When Y₃NaS₃TeSe (P6̄) is calculated with GGA-PBEsol, the energy of formation is -1.33 eV/atom.
We ran GGA-PBE on TlI-type TlCl (Cmcm) and found that its volume is 33.2 Å³/atom. Experimentally, TlCl (Pm-3m) has a volume of 29.68 Å³/atom (diffraction).
When zinc-blende copper monobromide (started as zinc blende) is calculated with PET-MAD-S 1.6+D3(BJ) (machine-learned potential), the energy of formation is -0.43 eV/atom. In the lab, CuBr (F-43m) shows a formation enthalpy of -104.6 kJ/mol, or -0.5421 eV/atom (298 K).
We ran PET-OMAD-S (machine-learned potential) on TiMo (Pm3̄m) (on the lattice of NbTi) and found that its shear modulus (Hill average) is 12.15 GPa, its Young's modulus (Hill average) is 35.25 GPa, its elastic constant C11 is 159.9 GPa, its elastic constant C12 is 97.24 GPa, its elastic constant C44 is 5.64 GPa and its Poisson's ratio (Hill average) is 0.450.
When Cu3Au-type Zn₃Ti is calculated with GGA-PBE, the bulk modulus is 107 GPa.
We ran r²SCAN on Al₂BiLaO₆ (P4₂/mcm) and found that its mean electron mass is 0.48 m_e.
When AlGaInAs₃ (P3m1) (+1.5% uniaxial strain along [11-20], other dimensions held) is calculated with SevenNet-0 (machine-learned potential), the energy relative to the unstrained cell is 1.510 meV/atom and the uniaxial stress, positive in tension is 1.247 GPa.
We ran LDA on LiPS₂ (P3̄m1) and found that its theoretical band gap is 0.83 eV.
When Co₃Mn (R3̄m) (-1.5% biaxial strain in the (0001) plane, other dimensions held) is calculated with GGA-PBE, the net moment is 1.95 μB/atom. Experimentally, unstrained Co0.75Mn0.25 (alloy, Fm-3m) has a saturation moment per atom of 0.5 μB (magnetisation).
We ran MACE-MPA-0 (machine-learned potential) on NiPdCo (P3m1) (remark: without LO-TO splitting) and found that its top optical phonon is 253 cm-1.
We ran WC on 2H-copper indium oxide (-3.6% biaxial strain in the (0001) plane) and found that its theoretical band gap is 0.35 eV.
We ran GGA-PBE on Y₂MgTe₄ (P6̄m2) (+2% biaxial strain in the (0001) plane) and found that its hole mass (harmonic mean over directions) is 0.777 m_e, its energy relative to the unstrained cell is 5.545 meV/atom and its mean in-plane stress, positive in tension is 1.062 GPa.
We ran LDA on Ge₂Si (Imma) (+2.25% shear strain between [001] and [100]) (remark: doubtful: the gap is so narrow that the bands may be inverted) and found that its mean electron mass is 0.12 m_e.
We ran r²SCAN on Sn8S3Se5 (C2/m) and found that its volume is 26.2 Å³/atom.
When Ga₂Fe₉Si (I4/mmm) is calculated with vdW-DF-cx, the density of states within about 0.4 eV of the Fermi level is 0.934 states/eV per atom, the spin polarisation near the Fermi level is -28.10 % and the largest spin moment on one atom is 2.466 μB.
We ran PET-OMAD-S (machine-learned potential) on W₅ZrN₆ (P3̄1m) (+0.5% uniaxial strain along [1-100]) and found that its volume is 10.3 Å³/atom.